{"formula": "Ga3In2N5", "sg": "R3m", "case": "uniaxially strained by -0.5% along [11-20]", "xc": "r2SCAN", "calculated band-gap energy [eV]": 0.49, "experiment": "Ga3In2N5 (alloy, P63mc): band gap 2.05 eV (film, optical transmission)"}
{"formula": "CsBiSe2", "sg": "R-3m", "case": "lattice fixed to that of SmCsSe2", "xc": "SCAN+rVV10", "calculated band-gap energy [eV]": 1.08}
{"formula": "Ni2RhW", "sg": "P4/mmm", "xc": "LDA", "calculated band-gap energy [eV]": 0.00}
{"formula": "NbHfSr2S6", "sg": "P4/mmm", "xc": "HSE12s", "calculated band-gap energy [eV]": 0.00}